First-principles data

Within r²SCAN, CdZn4Se4S (space group Imm2) is found to have a lattice thermal conductivity κ_a at 300 K from r2SCAN BTE calculations of 11.04 W/m·K, a κ_ph(300 K) parallel to b from the Peierls–Boltzmann equation at the r²SCAN level of 8.23 W/m·K, a c-axis phonon thermal conductivity κ_ph at T = 300 K (Boltzmann transport equation, r²SCAN meta-GGA) of 9.35 W/m·K, a cutoff MFP giving half of the total lattice thermal conductivity at 300 K by the BTE with the r2SCAN meta-GGA of 197.1 nm, a directionally averaged lattice thermal conductivity κ_l at 300 K for a monoisotopic composition (Peierls–Boltzmann equation, r2SCAN) of 9.84 W/m·K and a 4-phonon to total scattering rate ratio τ_4ph⁻¹/τ_tot⁻¹ for heat-carrying modes at 300 K (r2SCAN) of 16.5 %.
Within PBEsol, CeNiTl (space group #189) is found to have a net magnetic moment μ of 0.0 μB per atom.
Ag3TaSe4(100) surface (space group #215) was studied in r2SCAN+rVV10, where its ionization potential equals 4.6 eV.
Within r2SCAN+rVV10, SnC2O4 (space group #15) is found to have a shear modulus of elasticity of 10 GPa and an E of 25 GPa.
Within r²SCAN, V6MnGa (space group #200) is found to have a largest atom-resolved magnetic moment of 2.55 μ_B, a saturation magnetisation μ_0M_s of 0.02 T, a modulus of the electron spin polarization P(E_F) of 2 % and a magnetic energy difference ΔE = E_other − E_FM (lowest-energy other order) of 128 meV per magnetic atom.
TaCo3Ga2 (space group #164) was studied in r²SCAN, where its intermediate-to-maximum principal plasma frequency ratio equals 0.87, its fraction of incident solar radiation absorbed by a flat surface equals 49 %, its visible light transmittance of a film 200 nm thick equals 0.00 %, its localized surface plasmon resonance quality factor −ε_1/ε_2 at 555 nm equals 0.00, its reflectance (555 nm) equals 48 % and its polarization-dependent reflectance difference (555 nm) equals 1 points.
La2GeP (space group Cmcm) was studied in r²SCAN, where its cutoff MFP giving half of the total lattice thermal conductivity at 300 K by the BTE with the r2SCAN meta-GGA equals 34.0 nm and its fractional four-phonon contribution to the inverse lifetime of heat-carrying phonons at 300 K from Boltzmann transport theory at the r2SCAN level equals 11.1 %.
benitoite-type BaSnSi3O9(10-11) surface was studied in r²SCAN (remark: perhaps lowered by a distortion), where its E_surf equals 1.5 J m⁻².
AgIn3Sb2Te2 (space group #115) was studied in r2SCAN+rVV10, where its density ρ equals 5.79 g/cm³, its signed distance to the hull of all other phases (positive above) equals 12 meV/atom and its energy of cohesion equals 2.97 eV/atom.
Ti5GeSi2 (space group #63) was studied in phonons alone in r2SCAN, at 300 K, where its mean free path of conduction electrons at 300 K with the r2SCAN meta-GGA equals 4.5 nm.
high-pressure clinoenstatite (MgSiO3) (space group #15) was studied in r²SCAN, where its r2SCAN-calculated ε_inf equals 2.78. Experiment gives MgSiO3 (Pbca) an electronic permittivity of 2.69 (along b, 60 K, polarised infrared reflectance).
Within r²SCAN, Li5Ag (space group #12) is found to have an E_form of -0.1 eV/atom.
Th2SeI2 (space group #166) was studied in isotropic Eliashberg theory in PBEsol, where its superconducting transition temperature from isotropic Eliashberg theory equals 0.0 K.
HfNb2P (space group #63) was studied in r²SCAN, where its net magnetic moment μ equals 0.0 μB per atom.
ZnInON (space group #29) was studied in strained cells' levels (r2SCAN, without spin-orbit coupling), where its valence-band deformation potential equals 0.9 eV.
Within r2SCAN+rVV10, AgAlTe2 (space group #72) is found to have a density ρ of 5.59 g/cm³, a signed distance to the hull of all other phases (positive above) of 43 meV/atom and an energy of cohesion of 3.34 eV/atom.
PrBi3Se6(100) surface (space group #11) was studied in r2SCAN+rVV10, where its E_surf equals 0.3 J m⁻².
In4Sb3Se (space group I-42m) was studied in r2SCAN+rVV10, where its volume per atom equals 34 Å³ per atom.
Within r2SCAN+rVV10, from the Fermi surface, CaIrSn (space group #129) is found to have an average Drude plasma frequency of 3.39 eV.
Within r²SCAN, BaCuBi (space group #194) is found to have a density ρ of 7.35 g/cm³, a signed distance to the hull of all other phases (positive above) of 52 meV/atom, an energy of cohesion of 3.41 eV/atom and a total density of states (TDOS) at E_F of 0.03 per eV per atom.
Within phonons at Γ and the response to a field (r2SCAN+rVV10), Cu2MgSiSe4 (space group #31) is found to have an ε_static as supplied to AMSET of 8.9 and an effective polar phonon frequency in energy units of 35 meV.
inverse spinel Mg2SnO4 (space group #74) was studied in first-order quasi-harmonic phonons in HSE06 (with r2SCAN's k-mesh correction), where its vibrationally corrected HSE06 volume V at T = 300 K equals 11.64 Å³ per atom and its absolute ratio of negative- to positive-Grüneisen mode contributions to thermal expansion at 300 K (HSE06) equals 2 %.
TlAg(SeO4)2 (space group #12) was studied in HSE06, where its computed energy band gap equals 2.0 eV.
Ba2ZnAs2 (space group #72) was studied in strained cells' levels (r2SCAN, without spin-orbit coupling), where its electron deformation potential equals 2.4 eV.